Calculated properties

| compound | symmetry | functional | result | experimental value |
|---|---|---|---|---|
| rock-salt HfC | Fm-3m | PBEsol | average DOS within approximately ±0.2 eV of the Fermi level 0.144 states/eV per atom; G_Hill 194.9 GPa; Hill-averaged Young's modulus 466.1 GPa; elastic stiffness c11 556.3 GPa; elastic stiffness c12 105.0 GPa; elastic stiffness c44 176.7 GPa | shear modulus = 179 GPa (ceramic, 298 K, self-bonded sintered compact), Young's modulus = 424.4 GPa (ceramic, 298 K, sample density 11.94 g/cm3), C11 = 500 GPa (B1 NaCl, 298 K), C12 = 114 GPa (B1 NaCl, 298 K), C44 = 180 GPa |
| trigonal titanium niobium nitride (TiNbN) | #156 | r²SCAN | average DOS within approximately ±0.2 eV of the Fermi level 0.266 states/eV per atom; average Fermi velocity 3.314 10⁵ m/s | - |